crystal	symmetry	system	functional	remark	result	expt.
Ca<sub>2</sub>NiZn<sub>7</sub>	C222, no. 21	Au atom occupying a Zn lattice site (site 2 of 5), on 1 of 21 sublattice sites	MS0	doubtful	D(E) averaged from about 0.4 eV below to about 0.4 eV above E<sub>F</sub> 0.447 states/eV per atom	-
Ba<sub>2</sub>TiMnSe<sub>6</sub>	P-3m1, no. 164	-	DFT-LDA	not the ground state	D(E) averaged from about 0.2 eV below to about 0.2 eV above E<sub>F</sub> 0.345 states/eV per atom; spin polarization near the Fermi level -8.58 %; highest spin moment of any atom 2.709 μB	-
ordered Zn<sub>0.6</sub>Cd<sub>0.4</sub>S<sub>0.6</sub>Se<sub>0.4</sub>	Immm, no. 71	-	MACE-MPA-0 (machine-learned potential)	-	maximum phonon frequency at Γ (simulation cell) 259.0 cm^-1	-
Mo₂TiWS₈	Pmm2, no. 25	point defect Re_Mo (site 2 of 2), 1 in 4	rVV10	-	energy of substitution 0.33 eV	-
MgCd3S2Se2	Amm2	neutral S vacancy (next to 2 Cd and 2 Mg), 32-atom cell	r2SCAN+rVV10	-	theoretical max. energy gap near E<sub>F</sub> 1.963 eV; theoretical energy gap between occupied and unoccupied states 1.963 eV	-
Zr<sub>2</sub>PdS<sub>4</sub>	I4<sub>1</sub>/amd, no. 141	neutral Zr-on-Pd antisite defect, 28-atom host supercell, chemical potentials taken from the elemental phases	PET-OMat-S+D3(BJ) (machine-learned potential)	-	E<sub>form</sub> -0.99 eV	-
Zr2Ge3SiN8	R3m	Sn substituting for Si, 1 in 4	r2SCAN+D3(BJ)	doubtful: it includes the strain energy of another functional's geometry	energy of substitution 2.17 eV	-
Ta<sub>3</sub>Nb<sub>2</sub>Fe	Cmmm, no. 65	neutral Ta vacancy (next to 2 Fe, 6 Nb and 6 Ta), 24-atom supercell	r2SCAN+rVV10	-	D(E) averaged from about 0.4 eV below to about 0.4 eV above E<sub>F</sub> 1.079 states/eV per atom; spin polarization near the Fermi level 3.50 %; total magnetic moment per cell 3.335 μB; highest spin moment of any atom 2.294 μB	-
Ti<sub>2</sub>Fe<sub>3</sub>Sb<sub>2</sub>	R3m, no. 160	Bi atom occupying a Sb lattice site (13-fold site), on 1 of 8 sublattice sites	r²SCAN	-	energy of substitution 1.66 eV	-
ordered In<sub>0.2</sub>Ga<sub>0.6</sub>Al<sub>0.2</sub>As<sub>0.6</sub>Sb<sub>0.4</sub>	Cm, no. 8	-	HSE	doubtful: it includes the strain energy of another functional's geometry	Ga<sub>4</sub>AlAs<sub>3</sub>Sb<sub>2</sub>–In<sub>4</sub>AlAs<sub>3</sub>Sb<sub>2</sub> mixing energy (R3m endmembers as reference) 9.356 meV/atom	-
tetragonal strontium titanium oxide	-	-	HSE	-	theoretical max. energy gap near E<sub>F</sub> 3.465 eV; theoretical energy gap between occupied and unoccupied states 3.465 eV	band gap = 3.26 eV (perovskite, single crystal, 3 K, optical absorption)
Nb<sub>2</sub>WSi<sub>6</sub>	C222, no. 21	-	HSE	-	cell volume per atom 14.0 A^3/atom	-
Y<sub>3</sub>Au<sub>2</sub>Ge<sub>4</sub>	C2/m, no. 12	(0 1 0) surface plane, 8.7 Å slab	r²SCAN	-	specific surface energy 1.07 J/m²	-
Y<sub>3</sub>Sc<sub>2</sub>Al<sub>2</sub>N<sub>7</sub>	C2/m, no. 12	-	GGA-PBEsol	-	a 5.575 Å; b lattice parameter 3.219 Å; unit cell dimension c 18.31 Å	-
YAlCO	P6<sub>3</sub>mc, no. 186	(11-20) surface plane, 8.6 Å slab	HSE	-	specific surface energy 1.76 J/m²	-
SrMgIrGe<sub>2</sub>	I-4m2, no. 119	Si atom occupying a Ge lattice site, on 1 of 10 sublattice sites	r2SCAN+SOC	doubtful: it includes the strain energy of another functional's geometry	energy of substitution -0.07 eV	-